First-principles data

compound & symmetry & case & measured & functional & remark & result \\
\hline
boron nitride & - & two-dimensional (2D) nanosheet, -1.5% in-plane biaxial strain & - & non-SCC DFTB+LJ (tight binding) & - & calculated band gap 4.0 eV \\
indium trifluoride & R$\bar{3}$c & relaxed from R$\bar{3}$c & volume = 15.19 Å³/atom (diffraction) & PET-MAD-S 1.6 (machine-learned potential) & - & average volume per atom 14 Å^3/atom \\
Cu$_{2}$SnTe$_{3}$ & Cc & - & - & revTPSS & - & DOS near E$_{F}$ (about ±0.4 eV) 0.224 states/eV per atom \\
ordered In$_{0.25}$Ga$_{0.5}$Al$_{0.25}$As & R3m & - & - & GFN1-xTB (tight binding) & - & average volume per atom 24 Å^3/atom \\
ordered ZrNiGe$_{0.5}$Si$_{1.5}$ & Pm & using the Ti$_{2}$Ni$_{2}$GeSi$_{3}$ cell parameters & - & PBE & - & average nearest-neighbor distance 2.399 Å; mean distance between the zirconium site and the 12 closest atoms 2.834 Å \\
quartz-type gallium(III) arsenate & - & -2% (0001) biaxial strain & unstrained GaAsO4 (P3121): volume = 13.61 Å³/atom (173 K, diffraction) & SevenNet-l3i5 (machine-learned potential) & - & average volume per atom 14 Å^3/atom \\
ZnBi & Pbca & - & ZnBi (P63mc): volume = 33.44 Å³/atom (diffraction) & PBEsol & - & average volume per atom 26 Å^3/atom \\
PbSnS$_{2}$ & R$\bar{3}$m & using the PbSnSe$_{2}$ cell parameters & - & PBE & - & average nearest-neighbor distance 3.053 Å; mean distance between the sulfur site and the 6 closest atoms 3.067 Å \\
Pd3Ni3GeSi2 & P-6 & -2% biaxial strain in the (0001) plane & - & PBEsol & - & DOS near E$_{F}$ (about ±0.2 eV) 0.266 states/eV per atom; average in-plane stress (σ$_{xx}$ + σ$_{yy}$)/2 (tensile > 0) -3.253 GPa \\
ZrTa$_{4}$C$_{5}$ & R$\bar{3}$m & - & - & r2SCAN & - & enthalpy of formation -0.8 eV/atom \\
Ca$_{2}$Hg$_{3}$Ge & R$\bar{3}$m & - & - & SevenNet-0 (machine-learned potential) & - & enthalpy of formation -0.4 eV/atom \\
platinum ditelluride & P$\bar{3}$m1 & +1% (10$\bar{1}$0) biaxial strain & - & LDA & doubtful & average Fermi velocity 5.377 10⁵ m/s \\
YIn$_{2}$GaO$_{6}$ & P$\bar{6}$m2 & - & - & HSE06 & - & calculated smallest valence-to-conduction band gap at the same k-point 3.008 eV \\
ordered W$_{0.25}$Mo$_{0.75}$S$_{2}$ & Imm2 & [001] axis strained uniaxially by -1% & - & r2SCAN+D3(BJ) & - & average volume per atom 18 Å^3/atom \\
NaCl-type sodium hydride & - & +2% (001) biaxial strain & - & PBE & - & calculated smallest valence-to-conduction band gap at the same k-point 4.553 eV \\
Fe$_{3}$Pd & P$\bar{3}$m1 & - & - & PET-OMat-S (machine-learned potential) & - & G$_{Hill}$ 85.75 GPa; polycrystalline Young's modulus (Hill) 214.0 GPa; c$_{11}$ 302.9 GPa; c$_{12}$ 116.5 GPa; c$_{13}$ 50.61 GPa; c$_{33}$ 251.1 GPa \\
cubic perovskite lanthanum aluminium oxide & - & +3% axial strain along [111] at fixed cross-section & unstrained LaAlO3 (perovskite): band gap = 5.6 eV (d-state bandgap) & HSE06@PBE & - & calculated band gap 5.1 eV \\
2H-carborundum & P6$_{3}$mc & -1.5% axial strain along [0001] at fixed cross-section & unstrained SiC (3C (zinc blende), F-43m): highest zone-centre phonon = 797.5 cm⁻¹ (292 K, FTIR reflectance) & r2SCAN & without LO-TO splitting & top zone-centre optical mode 873 cm⁻¹ \\
OsTeSe & Pmn2$_{1}$ & using the FeTeSe cell parameters & - & PBE & - & calculated band gap 0.5 eV \\
palladium & I4/mmm & - & - & SevenNet-l3i5 (machine-learned potential) & doubtful: the cell is unstable against strain in DFT & c$_{11}$ 122.1 GPa; c$_{12}$ 160.2 GPa; c$_{13}$ 134.1 GPa; c$_{33}$ 190.4 GPa; c$_{44}$ 72.32 GPa \\
lithium hexafluorophosphate & R$\bar{3}$ & - & - & PBE & - & lowest Γ-point phonon frequency excluding acoustic modes (imaginary reported as negative) 61.33 cm⁻¹; direction-averaged optical dielectric constant 1.858; isotropically averaged refractive index n(λ → ∞) 1.363; double refraction (n$_{e}$ − n$_{o}$) 0.001 \\
Co$_{2}$Pt$_{3}$Ni & C2/m & - & - & PBEsol & - & d$_{min}$(Co–first shell) 2.551 Å; maximum distance from Co to its first-shell neighbors 2.736 Å \\
RuPI & P$\bar{6}$m2 & - & - & MACE-MPA-0 (machine-learned potential) & doubtful: it includes the strain energy of another functional's geometry & enthalpy of formation 0.1 eV/atom \\
TiSiSb2O & Cm & - & - & PBEsol & - & average volume per atom 21 Å^3/atom \\